First-principles data

## ordered In0.25Ga0.25Al0.5Sb (Cm, no. 8)
PET-OMat-S (machine-learned potential) results
atomic volume: 31.7 Å3/atom

## perovskite CaO3Ti (Pnma, no. 62)
PBE results
atomic volume: 11.4 Å3/atom
experimental value: volume = 11.18 Å³/atom (diffraction)

## ordered Sn0.4Ge0.6Se (C2/m, no. 12)
PBEsol results
atomic volume: 23.3 Å3/atom

## TaW (Cmmm), -0.75% uniaxial strain along [001]
EAM (force field) results
atomic volume: 16.7 Å3/atom

## SbGaS3 (R3c), at 0.5 GPa
PBEsol results
atomic volume: 21.4 Å3/atom

## Mo6SbTe8 (R-3, no. 148)
PET-OMAD-S (machine-learned potential) results
atomic volume: 24.2 Å3/atom

## Ni7Ge2Si2 (P3m1), at 4 GPa
PET-OMat-S (machine-learned potential) results
atomic volume: 11.8 Å3/atom

## zinc-blende GaN (F-43m), +0.75% biaxial strain in the (001) plane
Tersoff (force field) results
atomic volume: 11.4 Å3/atom
experimental value: unstrained GaN (P63mc): volume = 11.52 Å³/atom (diffraction)

## ordered InSe0.75S0.25 (P3m1, no. 156)
PBE+D3(BJ) results
atomic volume: 28.4 Å3/atom

## Ag5CuSn2 (Pmm2, no. 25), uniaxially strained by -0.5% along [010]
PW91 results
atomic volume: 18.8 Å3/atom

## AsMgNa (P4/nmm, no. 129)
optB86b-vdW results
atomic volume: 22.9 Å3/atom
experimental value: volume = 23.18 Å³/atom (diffraction)

## Ba2O6SnTi (Fm-3m, no. 225)
r2SCAN results
atomic volume: 13.5 Å3/atom

## Au5Sb (R32, no. 155), -1.6% (0001) biaxial strain
PBEsol results
atomic volume: 18.0 Å3/atom

## IrO6Sr2Ti (I4/m, no. 87)
r2SCAN results
atomic volume: 12.2 Å3/atom

## NSiTi2 (R-3m, no. 166), +2.25% (11-20) biaxial strain
PET-OMat-S (machine-learned potential) results
atomic volume: 12.9 Å3/atom

## cubic O3PbZr
PBE results
atomic volume: 14.7 Å3/atom
experimental value: O3PbZr (Pbam): volume = 14.27 Å³/atom (100 K, diffraction)

## CaPbHfTiO6 (Pm), at 12 GPa
PBEsol results
remark: doubtful: the cells may differ in a second way, such as a distortion that only some of them made, so their differences needn't come from the stated change
atomic volume: 11.9 Å3/atom

## ZrAu2 (I4/mmm)
PBEsol results
atomic volume: 18.2 Å3/atom

## BrCu-IV
PBE+D3(BJ) results
atomic volume: 21.2 Å3/atom
experimental value: BrCu (F-43m): volume = 23.09 Å³/atom (diffraction)

## WO3 (P-421m)
PBEsol results
atomic volume: 13.7 Å3/atom
experimental value: WO3 (P21/c): volume = 13.24 Å³/atom (diffraction)

## CaS3 (Pmm2, no. 25), under 1 GPa pressure
PBEsol results
remark: doubtful: the k-mesh, or the interpolation on it, may be too coarse
atomic volume: 20.4 Å3/atom

## CuO2Sn (Cm, no. 8)
rVV10 results
atomic volume: 15.4 Å3/atom

## K2TaNbO6 (P4/mmm)
LAK results
atomic volume: 13.0 Å3/atom

## AlB3P4 (P-43m, no. 215)
PET-MAD-S 1.6 (machine-learned potential) results
atomic volume: 13.8 Å3/atom